DyAuGe (P63mc): calculated and measured properties

### Lattice constant a
| source | value | notes |
|---|---|---|
| DFT (PBEsol) | 4.413 Å | calculated |
| measured | 4.411 Å | diffraction |
| measured | 4.41 Å | single crystal, 295 K, single-crystal X-ray diffraction |

### Volume
| source | value | notes |
|---|---|---|
| DFT (r2SCAN) | 20.71 Å³/atom | calculated |
| DFT (PBEsol) | 20.38 Å³/atom | calculated |
| MACE-MPA-0 (machine-learned potential) | 21.14 Å³/atom | calculated |
| measured | 20.46 Å³/atom | diffraction |

### Lattice constant c
| source | value | notes |
|---|---|---|
| DFT (PBEsol) | 7.248 Å | calculated |
| measured | 7.28 Å | single crystal, 295 K, single-crystal X-ray diffraction |